La8Sc2Sb2SeS3 in C2/m / PET-OMat-S (machine-learned potential) / bulk elastic modulus 51 GPa
NbN in Fm-3m / MACE-MPA-0 (machine-learned potential) / bulk elastic modulus 335 GPa; vs experiment: bulk modulus = 292 GPa (single crystal, from measured single-crystal elastic constants)
Cd<sub>2</sub>GeSe<sub>4</sub> in I-42m / r²SCAN / bulk elastic modulus 30 GPa
Li<sub>2</sub>HgSiSe<sub>4</sub> in I-42m / MACE-MPA-0 (machine-learned potential) / bulk elastic modulus 31 GPa
CoPd<sub>5</sub>Si<sub>3</sub> in I-4m2 / GGA-PBEsol / bulk elastic modulus 187 GPa
TeAsBr in P3m1 / PET-MAD-S 1.6+D3(BJ) (machine-learned potential) / bulk elastic modulus 24 GPa
Sc2AuSi3 in P-6m2 / PET-MAD-S 1.6 (machine-learned potential) (remark: doubtful: it relaxed to a cell whose proportions differ from the given one's by over 8%) / bulk elastic modulus 87 GPa
Tl<sub>2</sub>CdSiS<sub>4</sub> in I-42m / r²SCAN / bulk elastic modulus 33 GPa
Ta3MoN2 in P3m1 / HSE / bulk elastic modulus 294 GPa
Cs4KCuO2Te in P4/mmm / GGA-PBEsol / bulk elastic modulus 21 GPa
CaCuAs in P-62m / PET-MAD-S 1.6 (machine-learned potential) / bulk elastic modulus 64 GPa
Hg<sub>2</sub>MgSTe<sub>2</sub> in I-4m2 / PET-MAD-S 1.6 (machine-learned potential) / bulk elastic modulus 41 GPa
Cd<sub>2</sub>Zn<sub>2</sub>STe<sub>3</sub> in R3m / PET-OMAD-S (machine-learned potential) / bulk elastic modulus 46 GPa
ordered Ni<sub>2</sub>Si<sub>0.5</sub>Ge<sub>0.5</sub> in Pmn2<sub>1</sub> / GGA-PBEsol / bulk elastic modulus 205 GPa
Zr<sub>4</sub>ZnCdC in P-1 / MACE-MPA-0 (machine-learned potential) / bulk elastic modulus 96 GPa
HfMnIr<sub>2</sub>Co<sub>2</sub>Ga<sub>2</sub> in P-4m2 / PET-OMat-S (machine-learned potential) / bulk elastic modulus 188 GPa